Pb2HfTiO6 (P4/mmm) / revPBE (remark: doubtful) / electron effective mass m*: 0.76 m0
Hf2NiCu (Amm2) / PET-OMat-S (machine-learned potential) / G_VRH: 39.29 GPa / VRH-averaged elastic modulus E: 107.5 GPa / polycrystalline Poisson's ratio ν (Hill average): 0.369 / polycrystalline longitudinal elastic wave velocity vl: 3.974 km/s / aggregate shear-wave velocity VS: 1.813 km/s / Debye temperature from elastic constants: 238.3 K
CaZn2Sb2 (P-3m1), under 1.5 GPa pressure / PET-OMAD-S (machine-learned potential) / average volume per atom: 24.0 Å³/atom [observed: CaZn2Sb2 (P-3m1) at ambient pressure: volume = 25.50 Å³/atom (diffraction)]
B2 RuSi / GGA-PBE (remark: doubtful) / mean density of states in a window of roughly ±0.2 eV centred on EF: 0.113 states/eV per atom
NbW3S8 (P-6m2), under 1 GPa pressure / optB88-vdW (remark: doubtful) / mean density of states in a window of roughly ±0.4 eV centred on EF: 0.188 states/eV per atom
Sn2SiGeSe8 (P-1), under 1 GPa pressure / GGA-PBEsol / mean density of states in a window of roughly ±0.4 eV centred on EF: 0.259 states/eV per atom
Hf5Zr3N8 (Cm), uniaxially strained by -2% along [010] / GGA-PBEsol / a-axis length: 10.67 Å / b-axis lattice constant: 3.128 Å / unit-cell edge length c: 11.12 Å / ρ_calc: 11.63 g/cm3 / avg. NN distance rNN: 2.232 Å / minimum first-shell distance around Zr: 2.257 Å
BaSnO3 (Pm-3m), under 8 GPa pressure / GW (G0W0 from PBE) / theoretical lowest direct band-gap energy E_dir: 3.348 eV [observed: BaSnO3 (cubic perovskite, Pm-3m) at ambient pressure: smallest direct gap = 3.1 eV (single crystal, optical transmission)]